Cd$_3$SSe$_2$ [Cc], (010) surface plane, 6.4 Å film by PBEsol → ionisation energy 5.65 eV
antimonselite (diantimony triselenide), ultrathin sheet, 1 layer by rev-vdW-DF2 → ionisation energy 5.39 eV; vs experimental value: Sb2Se3 (orthorhombic, Pbnm setting, Pnma): ionisation energy 5.13 eV ((100) face, XPS valence band edge and secondary electron cut-off)
Cs2Se [Fdd2], (010) surface, 9.6 Å film by HISS → ionisation energy 3.22 eV
InSbSe$_3$, ultrathin sheet by PBEsol → ionisation energy 5.18 eV
B$_2$PAs [I-42d], (110) surface plane, 11.5 Å film by PBEsol → ionisation energy 5.35 eV
Cd$_5$S$_2$Se$_3$ [Imm2], (100) surface plane, 4.2 Å film by LDA → ionisation energy 6.05 eV
CaMgS2 [Cmcm], (001) surface, 10.9 Å film by PBEsol → ionisation energy 5.17 eV
NaBeP [P4/nmm], (101) surface, 13.0 Å film by rMGGAC → ionisation energy 4.70 eV
BaVS3 [Cmc21], (110) surface, 5.7 Å film by r2SCAN (remark: doubtful: this method may have relaxed the cell to another structure than the given one) → ionisation energy 3.87 eV
Sn$_2$S$_3$Se [Cm], ultrathin sheet, 1 layer by rev-vdW-DF2 (remark: doubtful) → ionisation energy 6.59 eV
Rb2AgBiCl6 [I4/m], (100) surface, 7.3 Å film by LDA → ionisation energy 6.54 eV
Si$_4$CGe$_3$ [P3m1], (11-20) surface plane, 3.7 Å film by vdW-DF2 → ionisation energy 5.31 eV